{"formula": "Zr3Cu4Ge6", "sg": "I4/mmm", "xc": "revTPSS", "net magnetization [μB/atom]": 0.00}
{"formula": "CaGa₂Se₄", "sg": "Fddd", "case": "(112)-oriented surface", "xc": "the study of adsorption in HSE06+D4 (starting from r2SCAN's structures)", "oxygen adsorption energy E_ads at the HSE06-D4 level [eV]": 1.43, "sulfur adsorption energy E_ads at the HSE06-D4 level [eV]": 0.38, "HSE06+D4 adsorption energy difference (O minus S) [eV]": 1.05}
{"formula": "Ba₂In₂O₆Sr", "sg": "I4/mmm", "xc": "DFT-r2SCAN", "volume per atom [A^3/atom]": 16.6}
{"formula": "Sr12Al14O33", "sg": "I-4", "xc": "derived from the study of a defect (r2SCAN, against HSE06's band edges), and from the study of self-trapping (r2SCAN, with the carrier's self-interaction removed)", "reaction energy for replacement of a hole by a proton [eV]": -1.34}
{"formula": "PtGa", "sg": "P4/mmm", "case": "(221) surface", "xc": "DFT-r2SCAN", "remark": "perhaps lowered by a distortion", "specific surface energy [J/m²]": 0.51}
{"formula": "CMn₄", "sg": "Pm3̄m", "xc": "DFT-r2SCAN", "maximum magnetic moment on an individual atom [μB]": 4.33, "μ_0M [T]": 1.00, "unsigned degree of spin polarisation at E_F [%]": 22, "energy by which FM order is favored over the best competing order [meV per magnetic atom]": -228}
{"formula": "La4Al2O9", "sg": "P21/c", "xc": "r2SCAN+rVV10", "average surface energy of the equilibrium crystal shape [J/m²]": 1.129, "fraction of the Wulff shape covered by the predominant {hkl} family [%]": 54, "flatness of the equilibrium crystal habit": 1.09, "particle elongation (Gibbs–Wulff construction)": 1.13, "sphericity of the equilibrium crystal shape": 0.87, "formation energy E_f of 5 nm NPs [eV atom⁻¹]": -3.512}
{"formula": "perovskite IrO₃Sr", "xc": "DFT-PBEsol", "calculated E_gap [eV]": 0.00, "experiment": "band gap = 0 eV (a metal, no gap)"}